DFT results

r²SCAN run on CsAgCl2 (space group No. 129) finished: crystal density = 4.09 g/cm^3, energy relative to competing phases = -7 meV per atom, energy of cohesion = 3.00 eV per atom
r2SCAN+U+rVV10 run on InVCl3 (space group Imma) finished: calculated smallest direct band-gap energy Eg,dir = 2.75 eV
r2SCAN+rVV10 run on ordered In0.5Al0.5Te (space group No. 108) finished: bulk elastic modulus = 28 GPa
rev-vdW-DF2 run on LiH2PO2 (space group C2/m) finished: calculated Eg = 5.04 eV
r²SCAN run on K2La2MnTe5 (space group No. 8) finished: crystal density = 4.67 g/cm^3, energy relative to competing phases = 45 meV per atom, energy of cohesion = 3.90 eV per atom
r2SCAN+rVV10 run on CsBiTe4 (space group P4/nbm) finished: first-step gravimetric O2 capacity = 4.7 %
r2SCAN+rVV10 run on NiO (space group No. 225) finished: shear modulus of elasticity = 103 GPa, Young's modulus = 267 GPa [lab value: shear modulus = 84 GPa (298 K, fully dense), Young's modulus = 231.9 GPa (single crystal, 298 K)]
r²SCAN run on SrCaPb (space group No. 129) finished: average volume per atom = 39.8 Å³/atom [lab value: SrCaPb (Pnma): volume = 35.84 Å³/atom (diffraction)]
r²SCAN run on SrBeSi (space group No. 187) finished: bulk elastic modulus = 59 GPa
r²SCAN run on LaOsIrSi (space group Cmcm) finished: E_f = -0.75 eV per atom
r²SCAN run on Cs2CoO3 (space group No. 63) finished: crystal density = 4.62 g/cm^3, energy relative to competing phases = 19 meV per atom, energy of cohesion = 3.89 eV per atom
r²SCAN run on InTe (space group No. 225) finished: average volume per atom = 30.2 Å³/atom [lab value: volume = 29.22 Å³/atom (diffraction)]
HSE06 run on NaAlSn2S6 (space group Fdd2) finished: calculated smallest direct band-gap energy Eg,dir = 3.22 eV
DD-r2SCANH run on ScAlO3 (space group No. 161) finished: calculated Eg = 7.87 eV
GGA-PBE run on CeHSe (space group No. 194) finished: total magnetic moment per atom = 0.33 μB/atom
spin-polarised G0W0@HSE06 run on beta-Mn2V2O7 finished: separation between the conduction band edge and the lowest unoccupied d level in G₀W₀ starting from HSE06 = 0.00 eV
r2SCAN+rVV10 run on K3Bi2Cl9 (space group P321) finished: E_f = -1.68 eV per atom
r²SCAN run on Sr2CmTaO6 (space group No. 14) finished: E_f = -3.35 eV per atom
r2SCAN+U run on CuMnWCl6 (space group No. 143) finished: E_f = -1.12 eV per atom
GGA-PBE run on HgSe (space group No. 205) finished: average volume per atom = 27.8 Å³/atom [lab value: HgSe (F-43m): volume = 28.07 Å³/atom (diffraction)]
r2SCAN+U run on Na3Ni4O8 (space group C2/m) finished: E_f = -1.26 eV per atom
HSE06 run on LiZnN (space group No. 216) finished: calculated Eg = 1.95 eV [lab value: band gap = 1.91 eV (at an unstated temperature)]
r2SCAN+D4 run on NbI2Br2 (space group No. 71) finished: E_f = -0.85 eV per atom
GGA-PBE run on KBH4 (space group No. 129) finished: total magnetic moment per atom = 0.00 μB/atom